DFT results

YSi3 (I4/mmm) by r²SCAN => 300 K resistivity of 8-nm-wide square nanowires from r2SCAN, corrected for spin-orbit interaction where applicable 47.0 μΩ cm, electron Drude lifetime τD at T = 300 K from r2SCAN, with spin–orbit correction if any 7.0 fs, ρph(77 K) from Ziman's formula (r2SCAN, with any SOC correction) 5.21 μΩ cm, plasma frequency (r2SCAN, with any SOC correction) 4.21 eV, d ln ρe-ph/dT at T = 300 K (r2SCAN, SOC-corrected where applicable) 0.379 % per K, maximum-to-minimum directional resistivity ratio from r2SCAN with any spin-orbit coupling correction 1.47
RbK2Ho(PO4)2 (P-3m1) by r²SCAN => V/N 15.2 A^3/atom
Hf2(CN2)N2 (P-3m1) by HSE06 => HSE06 BTE lattice thermal conductivity κL in the best-conducting direction at 300 K 3.29 W/(m K)
Hf2TiO6 (P42/mnm) by derived from HSE06, and from the Bethe-Salpeter equation (on r2SCAN's bands, from G0W0's gap), with any spin-orbit correction => lowest bright exciton energy (incl. any SOC shift) 4.44 eV
theta-dinickel silicide (P63/mmc) by r2SCAN, from the Fermi surface => mean intraband plasma frequency 5.48 eV [lab value: Ni2Si (Pnma): plasma energy = 2.4 eV (optical)]
CaGa2P2 (P63/mmc) by PBEsol, with HSE06's band energies => electron mobility weighted by the density-of-states effective mass to the power 3/2 320 cm2/V·s, hole weighted mobility μw (mobility × DOS mass^(3/2)) 83 cm2/V·s, μp in the basal plane of a uniaxial (tetragonal, trigonal or hexagonal) crystal 410 cm2/V·s, c-axis electron mobility (tetragonal, trigonal or hexagonal) 46 cm2/V·s, ambipolar mobility 285 cm2/V·s
Ca2Pt8Si (Amm2) by r²SCAN => formation energy -0.78 eV per atom
BaSrFe4O8 (P-31m), gap: HSE06, wavelength: 589, thickness: 200 by an independent-particle absorption spectrum (r2SCAN+U, shifted to HSE06's gap) => computed blueshift of the optical absorption onset from the electronic band gap 0.01 eV, RI at 589 nm 2.01, 589 nm birefringence 0.031
HgCd2Te3 (Cmc21), (110) facet by r2SCAN+rVV10 => surface formation energy 0.28 J/m^2
Sr6CaHf(BO3)6 (R-3) by r2SCANh => V/N 12.7 A^3/atom
CdTe (cadmium telluride) by DD-r2SCANH with spin-orbit coupling => computed band gap 1.53 eV [lab value: band gap = 1.44 eV]
Ti4GaN2 (Cmcm) by r²SCAN => room-temperature resistivity 36.0 μΩ cm
Ca3Sn2O7 (Cmc21) by HSE06 => V/N 13.0 A^3/atom
TiTa (P4/nmm), wavelength: 555, thickness: 200 by PBEsol => lowest plasma energy ħω_p over all polarisations 5.25 eV, ωp,mid/ωp,max (principal values) 1, spectral reflectance at 555 nm 46 %, −Re(ε)/Im(ε) at a wavelength of 555 nm 0.00, lightness L* 73.9, a* (redness/greenness) 4
HfTa2N (I4/mmm) by r2SCAN, with independent particles => imaginary part of the film's refractive index at 365 nm 2.29, film RI at 365 nm 2.70
BaW2O6 (Cmcm), (110) facet by r²SCAN => workfunction 2.39 eV
TaNi5Cu2 (I4/mmm) by r²SCAN => density 10.92 g/cm3, E_hull (compound itself excluded from the hull) 22 meV atom⁻¹, atomization energy per atom 5.00 eV per atom, Fermi-level density of states 0.49 per eV per atom
CdI2-type germanium diiodide by optB86b-vdW => formation energy -0.34 eV per atom [lab value: formation enthalpy = -92 kJ/mol (298 K)]
calcite-type lutetium borate by PBEsol, with HSE06's band energies => electron mobility weighted by the density-of-states effective mass to the power 3/2 18 cm2/V·s, c-axis electron mobility (tetragonal, trigonal or hexagonal) 54 cm2/V·s
Sc4MgAg3 (Pmmm) by r²SCAN => G 34 GPa, Young modulus 88 GPa
wurtzite InP (P63mc) by r²SCAN => lattice thermal conductivity along the a axis at 300 K from the Boltzmann transport equation with r2SCAN 62.48 W/(m K), r2SCAN lattice thermal conductivity κL in the b direction at 300 K from the phonon Boltzmann equation 62.48 W/(m K), lattice thermal conductivity along [001] at 300 K obtained by solving the BTE with r2SCAN force constants 63.66 W/(m K), mean free path above which phonons carry half of the heat at 300 K (Boltzmann transport, r²SCAN) 604.9 nm, isotopically pure average lattice thermal conductivity at 300 K (r2SCAN, BTE) 63.29 W/(m K), four-phonon scattering fraction for heat-carrying modes at 300 K from the Boltzmann transport equation with r2SCAN 31.5 % [lab value: InP (F-43m): thermal conductivity = 68 W/(m K) (300 K, handbook value), thermal conductivity = 69 W/(m K)]
InSb2Te (P4/mmm) by r2SCAN+rVV10 => computed band gap 0.00 eV
defect chalcopyrite CdIn2Te4 (I-4) by full matrix elements in PBEsol, on HSE06's bands => mobility of electrons from a full-matrix-element calculation 1000 cm2/V·s
SiTeS (P21/c), temperature: 600, bands: hse06, doping: 19 by Boltzmann transport at a constant relaxation time (r2SCAN's bands fitted to HSE06's, with spin-orbit coupling) => S (ne = 10¹⁹ cm⁻³, T = 600 K, constant τ) -465 μV K⁻¹, electron conductivity effective mass at 600 K and a carrier concentration of 10¹⁹ cm⁻³ 0.76 m_e, Nv*K* (n-type, 10¹⁹ cm⁻³, 600 K) 3.9, doping-optimized n-type power factor at 600 K for a 10 fs scattering time 34.4 μW/(cm K²), doping-optimised n-type power factor along the most favourable axis at 600 K for a 10 fs scattering time 51.0 μW/(cm K²), best-to-worst-axis S²σ ratio at 600 K, at the electron concentration that maximises the best-axis S²σ 6.3
Sr3Cu4Zn4 (Immm) by r²SCAN => V/N 21.3 A^3/atom
tetragonal barium tungstate, (114) facet by r²SCAN => surface formation energy 0.55 J/m^2
NaCu2Te2 (P-3m1) by LDA => formation energy -0.30 eV per atom
Cd5SeS4 (R3m) by Boltzmann equation in r2SCAN => relative coherence contribution to the lattice thermal conductivity at 300 K (BTE, r2SCAN) 1.43 %, max/min LTC anisotropy at 300 K (DFT-r2SCAN + BTE) 1.11, lattice thermal conductivity along the least conductive direction at 300 K (BTE, r2SCAN) 7.55 W/(m K), r2SCAN Boltzmann-equation mean phonon linewidth relative to frequency at 300 K 1.31 %, isotropic average of the lattice thermal conductivity tensor at 300 K (Boltzmann transport, r2SCAN meta-GGA) 8.11 W/(m K)
Ba4Ir3O10 (P21/c) by r²SCAN => absorption length at 30.4 nm (TDDFT) 18.3 nm, absorption length at 58.4 nm (TDDFT) 5.5 nm, TD-DFT reflectivity R at λ = 30.4 nm 1.58 %, TD-DFT reflectivity R at λ = 58.4 nm 13.5 %
Na3Pt4Ge4 (I-43m) by phonons alone in r2SCAN, at 300 K => mean free path of conduction electrons at 300 K with the r2SCAN meta-GGA 9.7 nm
Ti11O18 (P1), (02-1) facet by r²SCAN => surface formation energy 1.22 J/m^2
Fe13Pt3 (Amm2) by r²SCAN => formation energy -0.14 eV per atom